DFT results

[HISS] L12 NbRh3, -1% biaxial strain in the (111) plane: V/N = 14 Å^3/atom; vs expt.: unstrained NbRh3 (Pm-3m): volume = 14.34 Å³/atom (diffraction)
[DFT-HSE06] triclinic NaICl [P1]: calculated direct gap E_g,dir = 3.273 eV, Hill shear modulus = 3.61 GPa, VRH-averaged elastic modulus E = 9.79 GPa, Poisson's ratio ν_H in the Hill approximation = 0.356, v_L (polycrystal) = 2.314 km s⁻¹, S-wave velocity of the polycrystalline material = 1.095 km s⁻¹
[rev-vdW-DF2] rhombohedral Ba2Al3Ag [R-3m]: calculated band gap E_g = 0.0 eV
[DFT-r2SCAN] tetragonal BeCu2GeS4 [I-42m]: a = 5.072 angstrom, c-axis length = 10.66 angstrom, ρ = 4.079 g/cc, average nearest-neighbor distance ⟨d_NN⟩ = 2.189 angstrom, average nearest-neighbor distance around S (CN = 4) = 2.236 angstrom